Calculated properties

Task: estimate the PBEsol result for KSrCO3F (space group P-6m2) (-1% biaxial strain in the (0001) plane).
Answer: lattice constant a 5.185 Å, lattice parameter c 4.712 Å, ρ 3.113 g/cc, mean nearest-neighbour (NN) spacing 1.829 Å, shortest F nearest-neighbour distance 2.356 Å and longest center-to-vertex distance in the F coordination polyhedron 2.356 Å
In experiments on unstrained KSrCO3F (P-6m2), a = 5.26, c = 4.696 Å.

Q: What does r2SCAN give for tetragonal Al3NbMo4 (space group P4/mmm)?
A: The lattice constant a is 4.678 Å, the lattice parameter c is 5.755 Å, the ρ is 7.353 g/cc, the mean nearest-neighbour (NN) spacing is 2.637 Å, the shortest Al nearest-neighbour distance is 2.657 Å and the longest center-to-vertex distance in the Al coordination polyhedron is 2.878 Å.

Task: estimate the r2SCAN result for monoclinic La2CuP2O (space group C2/m).
Answer: lattice constant a 15.11 Å, b 4.152 Å, lattice parameter c 10.03 Å, ρ 5.769 g/cc, mean nearest-neighbour (NN) spacing 2.335 Å and lattice angle β of the conventional cell 129.9 °

Task: estimate the HSE06 result for Mg3Zn3S5Se (space group P1) (-1.2% uniaxial strain along [100]).
Answer: lattice constant a 6.773 Å, b 6.877 Å, lattice parameter c 7.522 Å, ρ 3.240 g/cc, mean nearest-neighbour (NN) spacing 2.380 Å and shortest Mg nearest-neighbour distance 2.428 Å

Q: What does HSE06 give for tetragonal Be2SnPbAs4 (space group I-4)?
A: The lattice constant a is 5.635 Å, the lattice parameter c is 11.36 Å, the ρ is 5.927 g/cc, the mean nearest-neighbour (NN) spacing is 2.364 Å, the shortest Be nearest-neighbour distance is 2.266 Å and the longest center-to-vertex distance in the Be coordination polyhedron is 2.278 Å.

Q: What does r2SCAN give for monoclinic Cu2HgGeSe3Te (space group Cm) ([010] axis strained uniaxially by +2.4%)?
A: The lattice constant a is 8.364 Å, the b is 8.527 Å, the lattice parameter c is 6.907 Å, the ρ is 6.416 g/cc, the mean nearest-neighbour (NN) spacing is 2.474 Å and the shortest Cu nearest-neighbour distance is 2.416 Å.

Task: estimate the PBEsol result for NpSi2 (space group C2/c) (+1.2% uniaxial strain along [010]).
Answer: lattice constant a 5.493 Å, b 5.547 Å, lattice parameter c 7.489 Å, ρ 9.143 g/cc, mean nearest-neighbour (NN) spacing 2.506 Å and shortest Np nearest-neighbour distance 2.968 Å
When unstrained NpSi2 (I41/amd) is measured, the density is 9.08 g/cm³ (X-ray).

Q: What does r2SCAN give for RuRh2In3 (space group I4/mmm) (+0.75% biaxial strain in the (001) plane)?
A: The lattice constant a is 4.566 Å, the lattice parameter c is 19.11 Å, the ρ is 10.86 g/cc, the mean nearest-neighbour (NN) spacing is 2.776 Å, the shortest Rh nearest-neighbour distance is 2.776 Å and the longest center-to-vertex distance in the Rh coordination polyhedron is 2.791 Å.

Task: estimate the r2SCAN+D3(BJ) result for triclinic C10H11NTe (space group P-1) (at p = 4 GPa).
Answer: lattice constant a 6.555 Å, b 8.208 Å, lattice parameter c 8.336 Å, ρ 2.300 g/cc, mean nearest-neighbour (NN) spacing 1.166 Å and shortest C nearest-neighbour distance 1.069 Å
When C10H11NTe (P-1) is measured, a = 7.886, b = 8.385, c = 9.336 Å (single crystal, 294 K, single-crystal X-ray diffraction, on the paper's own axes).

Q: What does r2SCAN give for Sc2Au2Zn3 (space group C2/m) (-1.2% biaxial strain in the (100) plane)?
A: The lattice constant a is 9.609 Å, the b is 4.291 Å, the lattice parameter c is 6.300 Å, the ρ is 9.249 g/cc, the mean nearest-neighbour (NN) spacing is 2.620 Å and the shortest Zn nearest-neighbour distance is 2.450 Å.

Q: What does HSE06 give for Ca2Ti2SnO8 (space group C2/m) (+3% uniaxial strain along [001])?
A: The lattice constant a is 11.21 Å, the b is 6.015 Å, the lattice parameter c is 5.388 Å, the ρ is 4.156 g/cc, the mean nearest-neighbour (NN) spacing is 2.020 Å and the shortest Ti nearest-neighbour distance is 1.884 Å.

Q: What does r2SCAN give for orthorhombic Pd10Au2In3Bi (space group Pmmm)?
A: The lattice constant a is 5.785 Å, the b is 5.837 Å, the lattice parameter c is 7.903 Å, the ρ is 12.52 g/cc and the mean nearest-neighbour (NN) spacing is 2.835 Å.

Task: estimate the r2SCAN result for rhombohedral TiIn2AlO6 (space group R3).
Answer: lattice constant a 5.254 Å, lattice parameter c 13.75 Å, ρ 6.071 g/cc, mean nearest-neighbour (NN) spacing 1.978 Å, shortest In nearest-neighbour distance 2.122 Å and longest center-to-vertex distance in the In coordination polyhedron 2.309 Å

Task: estimate the HSE06+D3 result for CBr3F3Ge (space group C2/m) (at 3 GPa).
Answer: lattice constant a 11.74 Å, b 8.806 Å, lattice parameter c 6.356 Å, ρ 3.856 g/cc, mean nearest-neighbour (NN) spacing 1.763 Å and shortest C nearest-neighbour distance 1.337 Å

Task: estimate the PBEsol result for cubic Mg4Se3S (space group P-43m).
Answer: lattice constant a 5.864 Å, ρ 3.016 g/cc and mean nearest-neighbour (NN) spacing 2.505 Å

Task: estimate the rVV10 result for monoclinic SiMnSe4 (space group C2/m) (biaxial ε∥ = +0.5%, (100) plane).
Answer: lattice constant a 13.13 Å, b 3.570 Å, lattice parameter c 6.288 Å, ρ 5.107 g/cc, mean nearest-neighbour (NN) spacing 2.502 Å and shortest Se nearest-neighbour distance 2.500 Å